Q: What does mBJ give for Ge2 Mg3 O8 Zn1 (space group #166) (in the unit cell of Mg₃ZnSi₂O₈)?
A: The calculated Eg is 4.56 eV.

Task: estimate the PBE+U result for olivine LiFePO₄.
Answer: lattice constant a 10.45 Å, b lattice parameter 6.075 Å and unit-cell parameter c 4.745 Å
When it is measured, a = 10.322, b = 6.003, c = 4.686 Å (olivine, Pnma setting, powder XRD refinement, on the paper's own axes).

Q: What does PET-OMat-S (machine-learned potential) give for N4 Ta3 V3 (space group #99)?
A: The C44 is 39.85 GPa, the ν (Hill average) is 0.354, the polycrystalline longitudinal sound velocity is 6.110 km/s, the isotropic aggregate VS is 2.905 km/s and the Debye temperature (elastic) is 435.7 K.

Q: What does GGA-PBEsol give for PtNi3GeSi3 (space group Pm)?
A: The V/N is 13.0 Å³ per atom.

Q: What does rev-vdW-DF2 give for β-SnSe (space group #63) (biaxially strained by -0.75% in the (010) plane) (remark: doubtful: the gap is so narrow that the bands may be crossed or inverted)?
A: The calculated Eg is 0.10 eV.
As measured, unstrained SnSe (orthorhombic alpha-SnSe, Pnma) has a band gap of 0.96 eV (single crystal, 300 K).

Q: What does r2SCAN meta-GGA give for LiAgO (space group R3m)?
A: The formation energy is -0.89 eV/atom.

Q: What does GGA-PBE give for a sheet of PtPdSe2S2 (+1.5% uniaxial strain along a shortest lattice vector, other dimensions held)?
A: The calculated Eg is 1.21 eV.

Q: What does GGA-PBEsol give for Hf4 O12 Sn1 Zn3 (space group #204)?
A: The lattice constant a is 7.778 Å, the ρ_calc is 8.616 g cm⁻³ and the average distance from each atom to its closest neighbor is 2.079 Å.